Simulation summary

r²SCAN+rVV10 predicts that Y6P2Te3Se (space group C2/m) has an optical dielectric constant (real part, 633 nm) of 2.4 and an imaginary part of the dielectric function at 633 nm of 5.3.
r²SCAN+U shifted to the HSE06 gap gives FeGa₂VO₆ (space group No. 15) a n (λ = 589 nm, E at 3° to a) of 2.06, a b-axis refractive index at 589 nm of 2.30 and a n(589 nm) nearly ⊥ ab of 2.57.
r²SCAN+rVV10 predicts that Y₄PTe₃ (space group No. 65) has a ρλ product along the least favorable axis of 41.1 ×10⁻¹⁶ Ω m².
r²SCAN+rVV10 gives Ba₃SiO (space group No. 74) an electron effective mass for density of states calculations of 0.32 m0, a conduction-band effective DOS at room temperature of 4.6e+18 per cm³, an energy separation to the next conduction band of 0.02 eV, a hole effective mass of 0.29 m0, a DOS effective mass m*_DOS (holes) of 0.38 m0 and an effective DOS N_v (T = 300 K) of 5.8e+18 per cm³.
r²SCAN gives Y₃V₂N₆ (space group No. 139) a shear modulus of 101 GPa, an elastic modulus of 257 GPa, a Poisson ratio (ν) of 0.28, a mass density of 5.60 g/cm3, a bulk modulus (K) of 191 GPa and a universal anisotropic index of 0.60.
r²SCAN predicts that Sr3Ga2Si2 (space group Immm) has an optical absorption per unit volume of a small spherical particle in water between 400 and 700 nm of 12 μm²/μm³ and an optical absorption per unit volume of a small spherical particle in water between 700 and 1350 nm of 4.6 μm²/μm³.
r²SCAN gives CaHf(BO3)2 (space group R-3) a magnitude of C_Q(Hf) of 593 MHz, a highest pure quadrupole resonance frequency of hafnium of 127 MHz, a B-site V_zz of 2.74 ×10²¹ V/m², a B quadrupolar asymmetry parameter η_Q of 0.00, a magnitude of C_Q(B) of 2.69 MHz and a highest pure quadrupole resonance frequency of boron of 1.35 MHz.
r²SCAN+rVV10 shifted to the HSE06 gap predicts that Na₂InNpCl₈ (space group No. 2) has a theoretical absorption onset energy minus bandgap of 0.31 eV, a photon energy at which the direct absorption coefficient reaches 10 μm⁻¹ of 4.74 eV, a direct contribution to the absorption coefficient at 589 nm of 0.00 per μm and a limiting efficiency of a 0.5-micrometre-thick solar cell based on the direct absorption spectrum of 8.0 %.
r²SCAN+rVV10 shifted to the HSE06 gap gives CdSb₂S₃Br₂ (space group No. 12) a theoretical absorption onset energy minus bandgap of 0.08 eV, a photon energy at which the direct absorption coefficient reaches 10 μm⁻¹ of 2.86 eV, a direct contribution to the absorption coefficient at 589 nm of 0.00 per μm and a limiting efficiency of a 0.5-micrometre-thick solar cell based on the direct absorption spectrum of 16.7 %.
r²SCAN shifted to the HSE06 gap predicts that K₃BiTa₂O₉ (space group No. 164) has a refractive index n (λ → ∞) of 2.10, a high-frequency relative permittivity of 4.43, a refractive index at a wavelength of 589 nm of 2.18, a Δn (long-wavelength limit) of 0.004, an optical anisotropy Δn (589 nm) of 0.006 and a constringence of 20.
r²SCAN+U+rVV10 predicts that Cs₂SrMnBr₆ (space group No. 164) has an electron effective mass for density of states calculations of 3.4 m0, a conduction-band effective DOS at room temperature of 1.6e+20 per cm³, a separation between the lowest conduction band and the next one of the same spin of 0.19 eV, a hole effective mass of 2.1 m0, a DOS effective mass m*_DOS (holes) of 4.8 m0 and an effective DOS N_v (T = 300 K) of 2.6e+20 per cm³.
r²SCAN predicts that Ba₃ZnGe₂O₈ (space group No. 164) has an E_hull of 42 meV atom⁻¹, a cohesive energy E_c of 5.17 eV per atom and a mass density of 5.94 g/cm3.
r²SCAN gives Pt₉Ga₃B₄ (space group No. 190) a ρλ product along the least favorable axis of 38.9 ×10⁻¹⁶ Ω m².
r²SCAN gives Ra2InTaO6 (space group Fm-3m) an electron effective mass for density of states calculations of 0.93 m0, a conduction-band effective DOS at room temperature of 2.3e+19 per cm³, an energy separation to the next conduction band of 0.08 eV, a hole effective mass of 2.3 m0, a DOS effective mass m*_DOS (holes) of 11 m0 and an effective DOS N_v (T = 300 K) of 8.7e+20 per cm³.
r²SCAN predicts that Sc₅Co₄Si₁₀ (space group No. 127) has a cell volume per atom of 14.7 Å³ per atom. When Sc5Co4Si10 (P4/mbm) is measured, the volume is 14.94 Å³/atom (diffraction).
r²SCAN predicts that the 121Sb Mössbauer spectrum of La6Si2Sb (space group Immm) has an average Mössbauer isomer shift (IS) referenced to InSb of 1.17 mm/s.
r²SCAN+U predicts that Ca₂BiMnO₆ (space group No. 12) has an electron effective mass along [010] of 0.95 m0, an electron m* at 11° relative to [101̄] of 1.1 m0 and an electron m* at 24° relative to [101] of 1.2 m0.
r²SCAN+rVV10 predicts that Sr2Sb3 (space group P21/c) has an electron effective mass for density of states calculations of 1.1 m0, a conduction-band effective DOS at room temperature of 2.8e+19 per cm³, an energy separation to the next conduction band of 0.00 eV, a hole effective mass of 0.40 m0, a DOS effective mass m*_DOS (holes) of 0.66 m0 and an effective DOS N_v (T = 300 K) of 1.3e+19 per cm³.
r²SCAN shifted to the HSE06 gap predicts that YOS (space group Cmce) has a refractive index along the a axis at 589 nm of 2.15, a b-axis refractive index at 589 nm of 2.51 and a refractive index along the c axis at 589 nm of 2.52.
r²SCAN predicts that Mg₂AgAu₄Al (space group No. 166) has an optical dielectric constant (real part, 633 nm) of -23 and an imaginary part of the dielectric function at 633 nm of 24.
r²SCAN+rVV10 gives CsAgTcBr₆ (space group No. 149) an electron effective mass for density of states calculations of 9.1 m0, a conduction-band effective DOS at room temperature of 6.9e+20 per cm³, a separation between the lowest conduction band and the next one of the same spin of 0.01 eV, a hole effective mass of 26 m0, a DOS effective mass m*_DOS (holes) of 15 m0 and an effective DOS N_v (T = 300 K) of 1.5e+21 per cm³.
r²SCAN predicts that Ca₃Pa₂ZrN₆ (space group No. 12) has a nitrogen 2p occupation number per atom of 4.2 and a N 2p-band center vs. E_F (occupied states) of -3.84 eV.
r²SCAN predicts that SrMgAuZn₂ (space group No. 44) has an optical absorption per unit volume of a small spherical particle in water between 400 and 700 nm of 25 μm²/μm³ and an optical absorption per unit volume of a small spherical particle in water between 700 and 1350 nm of 3.7 μm²/μm³.
HSE06 predicts that Sr₆Bi₃As (space group No. 14) has a theoretical bandgap of 0.82 eV.
r²SCAN predicts that RhSi₃P₃ (space group No. 1) has an electron effective mass for density of states calculations of 1.4 m0, a conduction-band effective DOS at room temperature of 4.2e+19 per cm³, an energy separation to the next conduction band of 0.26 eV, a hole effective mass of 0.28 m0, a DOS effective mass m*_DOS (holes) of 0.85 m0 and an effective DOS N_v (T = 300 K) of 2e+19 per cm³.
r²SCAN gives ZnCr₂O₇ (space group No. 4) (remark: elastically unstable) a mass density of 2.87 g/cm3.
r²SCAN gives Pd3CuGa (space group Cmcm) a density of states at the Fermi energy of 0.27 per eV per atom.
r²SCAN predicts that TaPt3Al2 (space group P4/mmm) has a cell volume per atom of 14.9 Å³ per atom.
r²SCAN gives SrAg₅Sn₂ (space group No. 71) an average Bader volume of Sr of 21.0 Å³, an average Bader volume of Ag of 22.3 Å³ and an average Bader volume of Sn of 25.7 Å³.
r²SCAN predicts that CeUSbN₂ (space group No. 107) has an elastic constant C11 of 190 GPa, an elastic constant C12 of 68.2 GPa, an elastic constant C13 of 42.8 GPa, an elastic constant C33 of 108 GPa, an elastic constant C44 of 29.2 GPa and an elastic constant C66 of 93.2 GPa.
r²SCAN gives Ca₂Pd₆Ge (space group No. 166) a ρλ product along the least favorable axis of 26.9 ×10⁻¹⁶ Ω m².
r²SCAN+U gives RbLuNiO₃ (space group No. 63) a theoretical E_g (direct) of 2.40 eV.